Crystal & Symmetry & System & Method & Result & measured \\
\hline
NbLi$_{3}$Te$_{3}$S & #160 & - & PBEsol+SOC & computed band gap 1.32 eV & - \\
rutile GeO$_{2}$ & - & at 5 GPa & PBE & elastic constant C33 530.3 GPa; elastic constant C44 139.4 GPa & GeO2 (P42/mnm) at ambient pressure: C44 = 161.5 GPa (single crystal, ultrasonics); GeO2 (rutile structure, P42/mnm) at ambient pressure: C33 = 599.4 GPa (298 K) \\